Compound & Symmetry & Case & Theory & Remark & Result & observed \\
\hline
triclinic Al2MgS2SeTe & P1 & - & GGA-PBEsol & - & average volume per atom 25 Å³/atom & - \\
triclinic Ga4Se3Te3 & P1 & at 2 GPa & r²SCAN & without LO-TO splitting & highest Γ-point phonon frequency 280 cm^-1 & - \\
rhombohedral AlB2LuO6 & R-3 & - & HSE & - & calculated minimum direct band gap 7.904 eV & - \\
tetragonal Mg2SSe & I-42d & - & r²SCAN & - & average volume per atom 24 Å³/atom & - \\
tetragonal Pd2Ta5 & I4/mmm & - & MACE-MPA-0 (machine-learned potential) & - & C44 73.62 GPa; ν (Hill average) 0.356; polycrystalline longitudinal sound velocity 4.285 km/s; polycrystalline transverse sound velocity 2.027 km/s; Debye temperature Θ_D from the average sound velocity 262.6 K & - \\
cubic BiHfNi & F-43m & - & r²SCAN & - & average volume per atom 20 Å³/atom & - \\
L12 Co3Ta & Pm-3m & - & v2-sregTM & - & N(E) within ~0.4 eV of E_F 0.854 states/eV per atom & - \\
trigonal S7SeSn3Zr & P3m1 & applied [11-20]–[1-100] shear of +3.38% & HSE06+D3(BJ) & - & softest optical mode frequency at q = 0 (negative if unstable) 22.20 cm^-1 & - \\
rhombohedral Ga2SeTe & R-3m & - & GGA-PBEsol & - & softest optical mode frequency at q = 0 (negative if unstable) 90.33 cm^-1; basal-plane resistivity due to electron-phonon scattering at 300 K 18.79 μΩ·cm; ρ_ph(300 K) along c 20.11 μΩ·cm; λ_ep 0.801; electronic mean free path at T = 300 K 5.432 nm & - \\
rhombohedral AsGa7P6 & R3m & - & r²SCAN & without LO-TO splitting & highest Γ-point phonon frequency 391 cm^-1 & - \\
trigonal F6SnSr & P312 & applied [11-20]–[1-100] shear of +5.4% & r²SCAN & - & E_strained − E_unstrained 0.904 meV atom⁻¹; shear stress component 0.318 GPa & - \\
monoclinic Al2CuRu & Cm & - & HSE & - & N(E) within ~0.2 eV of E_F 0.128 states/eV per atom & - \\
tetragonal La2Mn2O3S2 & I4/mmm & - & TASK & doubtful & hole effective mass m_h* harmonically averaged over directions 2.087 m_e & - \\
orthorhombic B4Ta2V & Immm & - & HSEsol & - & N(E) within ~0.2 eV of E_F 0.267 states/eV per atom & - \\
Si3Ge2Sn & I-4m2 & - & rSCAN & doubtful: it includes the strain energy of another functional's geometry & ΔE_f 0.1 eV per atom & - \\
trigonal Ag4GaIn3O8 & P-3m1 & - & vdW-DF-C09 & - & calculated energy band gap 0.3 eV & - \\
gamma-cesium lead iodide & Pnma & -1.6% axial strain in the [100] direction & HSE & - & calculated minimum direct band gap 3.285 eV & - \\
orthorhombic zirconia & Pca21 & +1% biaxial strain parallel to (010), zero out-of-plane strain & HSE & - & calculated minimum direct band gap 5.600 eV & unstrained ZrO2 (monoclinic, P21/c): smallest direct gap 5.3 eV (electron energy loss spectroscopy) \\
Cs3LiBr4 & Pm-3m & - & LDA & - & electron band mass 0.43 m_e & - \\
orthorhombic CuRuZr4 & Cmmm & +1% biaxial strain parallel to (100), zero out-of-plane strain & HSE & without LO-TO splitting & highest Γ-point phonon frequency 229 cm^-1 & - \\
rhombohedral Hg2S2Te3Zn3 & R3m & - & PET-OMat-S (machine-learned potential) & - & ΔE_f -0.4 eV per atom & - \\
Zr4SiGe3Te2Se2 & Fmm2 & - & SG4 & doubtful: it relaxed to a cell whose proportions differ from the given one's by over 8% & average volume per atom 20 Å³/atom & - \\
orthorhombic Cl6STl2 & Immm & - & GGA-PBEsol & - & electron band mass 0.51 m_e & - \\
cubic N3PZr4 & Pm-3m & - & PET-OMAD-S (machine-learned potential) & - & bulk modulus B 204 GPa & - \\
trigonal CHf2N4 & P-3m1 & - & LDA & - & calculated minimum direct band gap 2.700 eV & - \\
rhombohedral CdPb2SnTe4 & R3m & -1% axial strain in the [0001] direction & r²SCAN & without LO-TO splitting & highest Γ-point phonon frequency 129 cm^-1 & - \\
CsRb3K2As2 & P3m1 & - & GGA-PBEsol & - & C33 25.10 GPa; C44 5.42 GPa; ν (Hill average) 0.289; polycrystalline longitudinal sound velocity 2.579 km/s; polycrystalline transverse sound velocity 1.404 km/s; Debye temperature Θ_D from the average sound velocity 135.9 K & - \\
alpha-boron & - & (0001)-plane biaxial strain: +2.4% & HISS & - & calculated energy band gap 2.8 eV & unstrained B (phase not stated): band gap 1.55 eV (298 K) \\
orthorhombic AlGaPo4Sr & I222 & - & PET-MAD-S 1.6 (machine-learned potential) & - & average volume per atom 36 Å³/atom & - \\
monoclinic LuO2 & C2/m & - & PET-MAD-S 1.6+D3(BJ) (machine-learned potential) & - & average volume per atom 12 Å³/atom & - \\
orthorhombic Cl4CsCu2Tl & I222 & - & HSE & - & calculated energy band gap 4.3 eV & - \\
tetragonal PdRh2Zn & I-4m2 & - & LDA & - & calculated energy band gap 0.0 eV & - \\